Simulation summary

When LaAsO4 [I41/amd] is calculated with DFT (LDA), the low-frequency dielectric constant is 10.5.

We ran DFT-PBEsol on tetragonal perovskite PbTiO3 (+2.4% uniaxial strain along [110], other dimensions held) and found that its low-frequency dielectric constant is 96.4. In the lab, unstrained PbTiO3 (tetragonal perovskite, P4mm) shows a static permittivity of 200 (298 K).

When Al3PAs2 [No. 119] (+1.2% uniaxial strain along [001]) is calculated with DFT-PBE, the low-frequency dielectric constant is 11.2.

We ran r²SCAN+D3(BJ)-ATM on 1T-HfS2 (-2% uniaxial strain along [1-100]) and found that its low-frequency dielectric constant is 25.4. As measured, unstrained HfS2 (CdI2 type, P-3m1) has a static permittivity of 20.5 (in the basal plane, 298 K, from oscillator fit to reflectance, infrared reflectance).

When In2GaAl3N6 [No. 156] (at 5 GPa) is calculated with DFT-PBE (remark: doubtful), the low-frequency dielectric constant is 10.5.

When Li6O2ClBr [No. 123] is calculated with DFT-PBE, the low-frequency dielectric constant is 15.0.

We ran DFT-PBEsol on wurtzite MgTe [P63mc] (-3.6% biaxial strain in the (0001) plane, other dimensions held) and found that its low-frequency dielectric constant is 7.5. In experiments on unstrained MgTe (β, wurtzite, P63mc), the static permittivity is 6.1.

When InGaAlP3 [No. 156] is calculated with DFT-PBE (remark: doubtful), the low-frequency dielectric constant is 12.7.

When ordered NaCl0.8Br0.2 [No. 166] (-0.75% biaxial strain in the (0001) plane) is calculated with DFT-PBEsol, the low-frequency dielectric constant is 5.9.

We ran DFT-PBEsol on BiScO3 [No. 156] and found that its low-frequency dielectric constant is 77.3.

When CdCl2 [No. 166] is calculated with RPBE+D3, the low-frequency dielectric constant is 7.8.

We ran PBEsol+D3(BJ) on diamond (C) and found that its low-frequency dielectric constant is 5.8. When it is measured, the static permittivity is 5.8 (diamond).

We ran DFT-PBEsol on Na2SnWO6 [No. 148] and found that its low-frequency dielectric constant is 33.2.

We ran DFT-PBEsol on Zr4CoIr3Sb4 [No. 215] (remark: doubtful) and found that its low-frequency dielectric constant is 23.4.

When MgZnO2 [R-3m] (+2.4% uniaxial strain along [0001]) is calculated with DFT-PBE, the low-frequency dielectric constant is 20.0.

We ran DFT-PBEsol on tetragonal ZrOS (+3% uniaxial strain along [110], other dimensions held) (remark: doubtful) and found that its low-frequency dielectric constant is 23.5.

We ran DFT-PBE on KLaZr2O6 [Pmm2] and found that its low-frequency dielectric constant is 67.0.

When TiO2 [No. 152] (on the lattice of GeO2) is calculated with DFT (LDA), the low-frequency dielectric constant is 10.0. Measurements on unstrained TiO2 (rutile, P42/mnm) find a static permittivity of 104 (ceramic, microwave frequency).

When wurtzite GaP [No. 186] (+3.6% shear strain between [0001] and [11-20]) is calculated with DFT-PBEsol (remark: doubtful), the low-frequency dielectric constant is 12.3. In experiments on unstrained GaP (zincblende, F-43m), the static permittivity is 11.1 (298 K).

We ran DFT-PBE on matlockite-type BaFI [P4/nmm] and found that its low-frequency dielectric constant is 10.5. Measurements on it find a static permittivity of 8.8.

We ran DFT-PBE on Mg2TiSiO6 [No. 146] (at 6 GPa) and found that its low-frequency dielectric constant is 13.6.

When Na3PaF8 [I4/mmm] (+1.2% uniaxial strain along [001]) is calculated with DFT-r2SCAN, the low-frequency dielectric constant is 6.2.

We ran DFT-PBEsol on CaCd2P2 [No. 164] (remark: doubtful) and found that its low-frequency dielectric constant is 22.0.

We ran DFT-PBE on PbMg2Se3 [No. 164] (remark: doubtful) and found that its low-frequency dielectric constant is 36.8.

When elpasolite Cs2NaYF6 [Fm-3m] is calculated with DFT-PBEsol, the low-frequency dielectric constant is 9.0.

We ran DFT-PBEsol on trirutile-type MgTa2O6 and found that its low-frequency dielectric constant is 30.1. As measured, MgTa2O6 (P42/mnm) has a static permittivity of 30.3 (ceramic, at microwave frequency).

When MgS [P63mc] is calculated with r²SCAN+D3(BJ)-ATM, the low-frequency dielectric constant is 6.2. Measurements on MgS (rock salt, Fm-3m) find a static permittivity of 11.

We ran DFT-PBEsol on Na3AuO [No. 221] (remark: doubtful) and found that its low-frequency dielectric constant is 11.9.

We ran DFT-PBEsol on ordered NaBr0.75Cl0.25 [No. 221] (at 0.5 GPa) and found that its low-frequency dielectric constant is 6.7.

When NaZnP [No. 129] is calculated with DFT-PBEsol (remark: doubtful), the low-frequency dielectric constant is 17.4.

When ordered NaCl0.5Br0.5 [No. 166] (+2% biaxial strain in the (10-10) plane) is calculated with DFT-PBE, the low-frequency dielectric constant is 7.3.

When beta-Zr2N2S (+1.5% uniaxial strain along [1-100]) is calculated with DFT-r2SCAN, the low-frequency dielectric constant is 21.8.